Calculated properties

Compound & Space group & Functional & Result & experiment \\
\hline
V2O3F2 & P-1 & r²SCAN+U & heat of formation -2.66 eV per atom & - \\
C$_{10}$H$_2$F$_4$O$_2$S & P$\bar{1}$ & r²SCAN+rVV10 & volume 11.3 A^3/atom & volume 11.88 Å³/atom (120 K, diffraction) \\
AuBaCaTe$_3$ & Cmcm & r²SCAN+rVV10 & optical reflectivity R at 450 nm 27 %; optical reflectivity R at 550 nm 19 %; optical reflectivity R at 633 nm 14 %; optical reflectivity R at 650 nm 13 % & - \\
Hf$_3$Li$_{14}$O$_{14}$Rb$_2$ & Immm & DFT (r2SCAN) & volume 10.6 A^3/atom & - \\
Ag$_3$Ba$_2$Ga$_4$Sn & P$\bar{4}$m2 & DFT (r2SCAN) & volume 24.0 A^3/atom & - \\
NiO$_6$Pd$_2$Rb$_2$ & C2/m & r²SCAN+U & volume 14.3 A^3/atom & - \\
Hf2RhPt5 & Pbam & DFT (r2SCAN) & unscreened plasma frequency 3.33 eV; r.m.s. Fermi speed 3.85 ×10⁵ m/s; bulk resistivity × electron mean free path 20.9 ×10⁻¹⁶ Ω m²; ħω_p,min 3.25 eV; largest principal plasma frequency 3.45 eV; resistivity × MFP along the best axis 19.8 ×10⁻¹⁶ Ω m² & - \\
F$_6$Rb$_2$SnZn & Fm$\bar{3}$m & DFT (r2SCAN) & energy above hull (E$_{hull}$) 76 meV per atom; cohesive energy E$_c$ 3.83 eV per atom; theoretical density 4.62 g/cm^3; ΔH$_f$ (incl. SOC) -2.680 eV per atom & - \\
Al$_2$BeN$_4$Si & I$\bar{4}$2m & DFT (r2SCAN) & average Bader charge of Be 1.73 e; average Bader charge of Al 2.48 e; average Bader charge of Si 3.15 e; average Bader charge of N -2.46 e & - \\
AuRhTi$_2$ & P4/mmm & DFT (r2SCAN) & minimum titanium–gold bond distance d$_{min}$ 2.79 Å; minimum titanium–rhodium bond distance d$_{min}$ 2.79 Å & - \\
NiPd6Sb & C2/m & DFT (r2SCAN) & occupation n_5p per Sb atom 3.1; centre of gravity of the occupied Sb 5p states with respect to the Fermi energy -4.74 eV & - \\
MoSi2-type PdTi$_2$ & I4/mmm & DFT (r2SCAN) & lightness (L*) 82; a* value 0.00; CIELAB yellow-blue coordinate b* 3; CIELAB chroma C* 3 & - \\
La$_2$N$_4$PaTh & P2/m & DFT (r2SCAN) & heat of formation -1.73 eV per atom & - \\
Mn3Ir & P4/mmm & DFT (r2SCAN) & imaginary part of the interband dielectric function at 0.5 eV 41; imaginary part of the interband dielectric function at 0.75 eV 28; imaginary part of the interband dielectric function at 1 eV 25; imaginary part of the interband dielectric function at 1.25 eV 19; imaginary part of the interband dielectric function at 1.5 eV 19; imaginary part of the interband dielectric function at 2 eV 27 & - \\
AlNi$_2$Pt$_2$Ti$_2$Zn & P$\bar{4}$m2 & DFT (r2SCAN) & elastic stiffness C11 284 GPa; elastic stiffness C12 105 GPa; elastic stiffness C13 186 GPa; elastic stiffness C33 201 GPa; elastic stiffness C44 86.4 GPa; elastic stiffness C66 7.5 GPa & - \\
VOF & Pmn21 & r²SCAN+U & m*$_{DOS}$ (electrons) 3.9 m0; effective density of states at the conduction band edge at 300 K 1.9e+20 cm^-3; splitting between the lowest CB and the next like-spin CB 0.00 eV; absolute energy difference between the majority- and minority-spin conduction band edges 1.46 eV; hole mass 2.1 m0; density-of-states mass m$_d$* for holes 1.4 m0 & - \\